First-principles data

[r²SCAN] tetragonal AgAuAl2Se4 (I-4, #82): formation enthalpy = -0.65 eV atom⁻¹
[r²SCAN+rVV10] tetragonal SnN2H2 (I-42d, #122): formation enthalpy = -0.05 eV atom⁻¹
[r²SCAN] orthorhombic GaAlO3 (Pnma, #62): formation enthalpy = -2.59 eV atom⁻¹
[r²SCAN] trigonal CaBe2As2 (P-3m1, #164): formation enthalpy = -0.76 eV atom⁻¹
[r²SCAN] tetragonal Ti5Rh4Cd7 (P4/mmm, #123): formation enthalpy = -0.39 eV atom⁻¹
[r²SCAN+rVV10] K2AgAsCl6 (Fm-3m): formation enthalpy = -1.40 eV atom⁻¹
[r²SCAN] orthorhombic Ti2O3 (Pbcn, #60): formation enthalpy = -3.09 eV atom⁻¹ [expt.: Ti2O3 (Cr2O3 type, R-3c): formation enthalpy = -375.5 kcal/mol (298 K)]
[PBEsol] orthorhombic CsTaB2O6 (Amm2, #38): formation enthalpy = -2.64 eV atom⁻¹
[r²SCAN+rVV10] Cr4Se5Br2 (C2/m): formation enthalpy = -0.85 eV atom⁻¹
[r²SCAN+rVV10] monoclinic Li4MoO5 (Cc, #9): formation enthalpy = -2.31 eV atom⁻¹
[r²SCAN] ThIr3 (Pm-3m): formation enthalpy = -0.61 eV atom⁻¹
[r²SCAN+rVV10] orthorhombic NbI2Cl3 (Pmmn, #59): formation enthalpy = -1.10 eV atom⁻¹
[r²SCAN] tetragonal BaMoO4 (I41/amd, #141): formation enthalpy = -2.73 eV atom⁻¹ [expt.: BaMoO4 (scheelite, tetragonal, I41/a): formation enthalpy = -1550 kJ/mol, or -2.67 eV/atom (powder, 298.15 K, solution calorimetry)]
[r²SCAN+rVV10] MgIn (P4/mmm): formation enthalpy = -0.14 eV atom⁻¹
[r²SCAN] cubic BN (Fm-3m, #225): formation enthalpy = 0.56 eV atom⁻¹ [expt.: BN (phase not stated): formation enthalpy = -254.4 kJ/mol (298 K)]
[r²SCAN] rhombohedral Zn3Al4Zr3N10 (R3m, #160): formation enthalpy = -1.29 eV atom⁻¹